Task: estimate the HSE06 result for MgScRhPt (F-43m).
Answer: N(E) within ~0.4 eV of EF 0.418 states/eV per atom

Q: What does PBEsol give for monoclinic Ga4Al2AsSb5 (C2) (+1% biaxial strain in the (001) plane)?
A: The electron effective mass m* is 0.03 m0.

Task: estimate the HSE06 result for cubic Cs2NaCrF6 (Fm-3m).
Answer: calculated E_gap 5.73 eV

Task: estimate the r²SCAN+rVV10 result for monoclinic ScSb3Se4Te2 (Cm).
Answer: direction-averaged hole mass mh (harmonic mean) 0.622 m0

Q: What does LDA give for tetragonal MgY2 (I4/mmm)?
A: The atomic volume is 27.0 Å^3/atom.

Task: estimate the HISS result for monoclinic In4AlN3As2 (Cm) (on the lattice of In4AlN3P2).
Answer: calculated E_gap 0.00 eV

Experiment gives Nb4CoP (P4/mcc) a volume of 15.58 Å³/atom (diffraction).
Q: What does PBEsol give for tetragonal Nb4CoP (P4/mcc)?
A: The atomic volume is 15.2 Å^3/atom.

Q: What does rev-vdW-DF2 give for orthorhombic Cr2Se2ClI (Pmm2)?
A: The ΔHf is -0.69 eV/atom.